Ga<sub>6</sub>Sr<sub>5</sub>O<sub>14</sub> [P2<sub>1</sub>/c] / DFT (r2SCAN) / average volume per atom: 14.5 Å^3/atom
Al<sub>3</sub>BC [P6<sub>3</sub>/mmc] / DFT (r2SCAN) / average volume per atom: 12.1 Å^3/atom
Ga<sub>2</sub>Ra<sub>3</sub>O<sub>5</sub>F<sub>2</sub> [I4/mmm] / DFT (r2SCAN) / average volume per atom: 15.6 Å^3/atom
AgAlSnSe4 [I-4] / r²SCAN+rVV10 / average volume per atom: 26.7 Å^3/atom
RbBS3 [P21/c] / DFT (r2SCAN) / average volume per atom: 23.9 Å^3/atom [experimental value: volume = 23.33 Å³/atom (diffraction)]
CdLuCsTe<sub>3</sub> [Cmcm] / hybrid DFT (HSE06) / average volume per atom: 37.9 Å^3/atom [experimental value: volume = 36.40 Å³/atom (293 K, diffraction)]
lammerite-beta (cupric arsenate) [P2<sub>1</sub>/c] / r²SCAN+U / average volume per atom: 11.9 Å^3/atom [experimental value: volume = 11.89 Å³/atom (diffraction)]
NbIrSr<sub>2</sub>O<sub>6</sub> [C2/m] / DFT (r2SCAN) / average volume per atom: 12.6 Å^3/atom